| Crystal | Symmetry | Case | Method | Volume [Å³/atom] | lab value |
|---|---|---|---|---|---|
| La2CuN3 | Immm | +1.2% biaxial strain in the (100) plane | r²SCAN | 15.3 | - |
| Lu3CuGeS7 | P63 | under 10 GPa | r²SCAN | 17.6 | - |
| YAlC | Cmcm | - | PET-MAD-S 1.6 (machine-learned potential) | 16.4 | - |
| sodium plutonium oxide (Na3PuO4) | Fmmm | (001) biaxial strain, ε = +2.4% | PET-OMat-S (machine-learned potential) | 14.0 | unstrained Na3PuO4 (Fmmm): volume 13.32 Å³/atom (298 K, diffraction) |
| zirconium sulfide (ZrS2) | R-3m | - | r2SCAN+rVV10 | 25.0 | - |
| C10H34N4Rb2O22P4 | P-1 | - | HSE06+D3 | 9.4 | - |
| yttrium scandium thallium selenide (YScTl2Se4) | P2/m | - | PET-OMAD-S (machine-learned potential) | 26.4 | - |
| HfS2O6 | P-3m1 | - | optB88-vdW | 14.5 | - |
| RbReO4 | I41/a | +1% biaxial strain in the (100) plane | PET-MAD-S 1.6 (machine-learned potential) | 18.7 | - |
| C5H4N2O2 | P21/m | under 4 GPa | DFT-LDA | 7.6 | C5H4N2O2 (P21/m) at ambient pressure: volume 10.17 Å³/atom (293 K, diffraction) |
| theta-Al2Cu | I4/mcm | +2.4% biaxial strain in the (100) plane | r²SCAN | 14.8 | unstrained Al2Cu (I4/mcm): volume 14.96 Å³/atom (diffraction) |
| Ti4CuRh intermetallic | P4/mmm | - | GGA-PBEsol | 14.9 | - |
| Cs2CdSnTeSe3 | Cmc21 | - | SevenNet-l3i5 (machine-learned potential) | 37.8 | - |
| gold nickel sulfide (AuNiS2) | P2/c | - | PET-OMat-S (machine-learned potential) | 17.4 | - |
| zirconium molybdenum oxide (ZrMo2O8) | P-3m1 | - | rev-vdW-DF2 | 16.2 | ZrMo2O8 (C2/c): volume 13.00 Å³/atom (diffraction) |
| Hg9Li | Pmmm | - | GGA-PBEsol | 22.5 | - |
| NbPd3Zn2 intermetallic | P4/mmm | - | BEEF-vdW | 15.4 | - |
| B2 SrTe | - | under 3 GPa | DFT-LDA | 29.5 | - |
| GaAlPAs | Pmm2 | - | SCAN | 21.6 | - |
| BS | P-3m1 | - | r2SCAN+D3(BJ) | 13.8 | - |
| Pb4CdS3Se2 | R3m | (11-20) biaxial strain, ε = +0.75% | r²SCAN | 26.6 | - |
| In7GaAs4Bi4 | Pm | uniaxial [010] strain of +0.5% | GGA-PBEsol | 32.1 | - |
| CuMn2Al3 intermetallic | P4/mmm | - | GGA-PBEsol | 12.7 | - |
| Au2CuIn intermetallic | I4/mmm | - | r²SCAN | 17.0 | - |